Simulation summary

Ru<sub>3</sub>CoAl<sub>4</sub> in I4/mmm, biaxial ε<sub>∥</sub> = +0.5%, (110) plane by revTPSS → DOS near E<sub>F</sub> (about ±0.2 eV) 0.649 states/eV per atom
silver indium diselenide in Imma by MS1 (remark: doubtful: it includes the strain energy of another functional's geometry) → relative energy E<sub>rel</sub> (reference: R-3m ordering) 18.21 meV per atom
Mg4PtRh in Cmmm by PET-OMat-S (machine-learned potential) (remark: without LO-TO splitting) → ω<sub>max</sub>(Γ) 315 1/cm
Sb<sub>2</sub>B<sub>3</sub>N<sub>5</sub> in I-4m2 by DFT (LDA) → DOS near E<sub>F</sub> (about ±0.2 eV) 0.151 states/eV per atom
vacancy-ordered double perovskite Rb2PtCl6 in Fm-3m, -0.5% biaxial strain in the (001) plane by DFT-r2SCAN → lowest q = 0 optical phonon frequency ν<sub>opt</sub> (minus sign if imaginary) 49.03 1/cm, average ε<sub>∞</sub> 3.123, polarization-averaged long-wavelength refractive index 1.767, signed birefringence (n<sub>ε</sub> − n<sub>ω</sub>) 0.000 [measured: unstrained Rb2PtCl6 (Fm-3m): refractive index = 1.817 (powder, at 589 nm, grain immersion in white light)]
CoPtCu2Al4 in P4mm by SevenNet-0 (machine-learned potential) → ΔH<sub>f</sub> -0.51 eV atom⁻¹
CePt in Cmcm, +2.4% uniaxial strain along [100] by DFT-PBEsol → DOS near E<sub>F</sub> (about ±0.2 eV) 3.200 states/eV per atom, mean carrier speed at the Fermi energy 1.233 10⁵ m/s, spin polarization near the Fermi level 49.45 %, largest atomic spin magnetic moment 0.367 μB, strain energy 2.705 meV per atom, applied uniaxial stress (σ > 0 for tension) 1.512 GPa
Ba<sub>2</sub>Pt<sub>2</sub>Au<sub>2</sub>BiAsSn<sub>2</sub> in Pm by DFT-r2SCAN → ΔH<sub>f</sub> -0.77 eV atom⁻¹